{"formula": "SrZrTeO6", "sg": "P312", "xc": "r²SCAN", "theoretical bandgap [eV]": 3.41}
{"formula": "ScRuZn5", "sg": "P4/mmm", "case": "under biaxial strain of +2.4% in the (001) plane", "xc": "MS-PBEl", "remark": "doubtful: the differences between the cells may be largely numerical noise or rounding", "E_strained − E_unstrained [meV atom⁻¹]": 8.454, "average in-plane normal stress (+ tensile, − compressive) [GPa]": 3.504}
{"formula": "YBiO3", "sg": "P-3m1", "xc": "HSE06+BSE", "RI at 589 nm (incl. excitons)": 2.552}
{"formula": "Mg3HfSe2Br6", "sg": "P2_1/c", "xc": "PBEsol", "remark": "doubtful", "average electron effective mass [m_0]": 1.06}
{"formula": "Cs2Al2Se3S", "sg": "Pm", "xc": "HSE06", "absorption edge at α = 10 μm⁻¹ [eV]": 4.880, "R(589 nm) [%]": 11.47, "index of refraction n for 589 nm light": 2.024, "extinction coefficient k at 589 nm": 0.000, "index of refraction n for 193 nm light": 2.681, "extinction coefficient k at 193 nm": 1.305}
{"formula": "Y2TiFe3Ge4", "sg": "C222", "xc": "MACE-MPA-0 (machine-learned potential)", "bulk modulus K [GPa]": 78}
{"formula": "Ti3Hf3C4", "sg": "P3m1", "xc": "HSE06", "formation enthalpy [eV atom⁻¹]": -0.81}
{"formula": "YRu", "sg": "P6_3/mmc", "xc": "PBEsol", "vL (polycrystal) [km/s]": 4.791, "isotropic aggregate VS [km/s]": 2.397, "Debye temperature from elastic constants [K]": 284.3}
{"formula": "Y6NbS12", "sg": "R-3", "xc": "PBEsol", "V/N [Å³ per atom]": 22.5}
{"formula": "W2NiPt", "sg": "I4/mmm", "xc": "r²SCAN", "V/N [Å³ per atom]": 14.3}
{"formula": "NiTi", "sg": "P31m", "xc": "EAM (force field)", "remark": "doubtful", "V/N [Å³ per atom]": 14.2, "lab value": "NiTi (P21/m): volume 13.64 Å³/atom (diffraction)"}
{"formula": "Pb2Bi2S5", "sg": "P3m1", "case": "P3m1 configuration, 21% heteroatomic pairs", "xc": "r²SCAN+rVV10", "theoretical bandgap [eV]": 0.00}
{"formula": "TaNb3As2N2", "sg": "Cm", "xc": "r²SCAN", "a [Å]": 11.41, "unit-cell parameter b [Å]": 3.122, "c lattice constant [Å]": 6.564, "crystallographic density Dx [g/cc]": 9.400, "average distance from each atom to its closest neighbor [Å]": 2.346, "angle between the a and c axes of the conventional cell [°]": 105.5}
{"formula": "Na6CdS4", "sg": "P63mc", "xc": "HSE06", "theoretical min. direct gap [eV]": 3.031, "lab value": "band gap 2.92 eV (diffuse reflectance)"}
{"formula": "In3Al2Ga2P2As5", "sg": "Cm", "xc": "PET-OMat-S (machine-learned potential)", "V/N [Å³ per atom]": 25.2}
{"formula": "InB3N3Sb", "sg": "P3m1", "xc": "r²SCAN+rVV10", "V/N [Å³ per atom]": 10.5}
{"formula": "V6ON5", "sg": "I4/mmm", "xc": "PBEsol+DMFT", "largest persistent d-electron local moment in the paramagnet [μB]": 0.284, "largest equal-time local magnetic moment of any d shell [μB]": 1.737, "ratio of the quasiparticle effective mass to the band mass": 1.347}
{"formula": "Cs2InBr5", "sg": "P4/mmm", "xc": "r²SCAN", "formation enthalpy [eV atom⁻¹]": -1.70}
{"formula": "Pb5Sn2S7", "sg": "Immm", "case": "constrained to the Pb5Sn2Se7 lattice", "xc": "r²SCAN", "average distance from each atom to its closest neighbor [Å]": 3.020, "average distance from the S site to its 6 nearest neighbors [Å]": 3.069}
{"formula": "ordered HfPtS3Te0.5Se0.5", "sg": "P1", "xc": "EV93", "theoretical min. direct gap [eV]": 0.883}
{"formula": "Ba2SnP2", "sg": "Immm", "xc": "HSE06", "theoretical bandgap [eV]": 0.00}
{"formula": "CrNi5", "sg": "P4/mmm", "xc": "mBEEF", "magnetic moment per atom [Bohr magnetons per atom]": 0.58}
{"formula": "Ga2Al2N3Sb", "sg": "R3m", "xc": "PET-MAD-S 1.6 (machine-learned potential)", "V/N [Å³ per atom]": 14.8}
{"formula": "CuAg3Cd2Ge2S2Te6", "sg": "P1", "case": "P = 8 GPa", "xc": "r²SCAN", "theoretical bandgap [eV]": 0.71}